[DFT (PBEsol)] orthorhombic AgS3Ta in Cmcm, (110) surface plane, 6.5 Å film: computed electronic band gap = 0.36 eV
[SevenNet-l3i5 (machine-learned potential)] TaMo in R-3m, neutral Mo vacancy (next to 6 Mo and 2 Ta), 32-atom cell, Ta-rich: formation energy = 2.41 eV
[PW91] beta-HgS in F-43m, (110) surface plane, 12.5 Å film: computed electronic band gap = 0.52 eV [experiment: HgS (F-43m): optical gap = 0.54 eV (film, absorption edge from transmission and reflection)]
[DFT (PBEsol)] orthorhombic AsGaInN in I2_12_12_1: ΔE_mix vs. P-4m2 InGaAs2 and P-4m2 InGaN2 = 116.1 meV per atom
[rVV10] CaHfSi2 in Amm2, (010) surface, 6.0 Å film: work function φ = 3.89 eV
[hybrid DFT (HSE06)] Sc3AlIn2N6 in P31m, neutral N interstitial, 36-atom cell: computed maximum bandgap in the neighbourhood of the Fermi energy = 1.565 eV, computed HOMO-LUMO energy gap ΔE_HL = 1.565 eV, cell spin magnetic moment = 1 μ_B, largest atomic spin magnetic moment = 0.225 μ_B
[DFT (r2SCAN)] monoclinic ordered HfTa0.5Nb0.5C2 in C2/m, neutral missing C atom (site 4 of 4), 32-atom cell, from the pure elements: formation energy = 1.45 eV
[PET-OMat-S (machine-learned potential)] orthorhombic B2Co2FeNi in Fmm2 (remark: without LO-TO splitting): highest phonon wavenumber at q = 0 (without LO–TO splitting) = 513 cm-1